At the AM05 level, LaCuOSe [P4/nmm] (-0.5% biaxial strain in the (110) plane) shows a volume of 17.6 Å³ per atom. Experimentally, unstrained LaCuOSe (P4/nmm) has a volume of 18.19 Å³/atom (diffraction).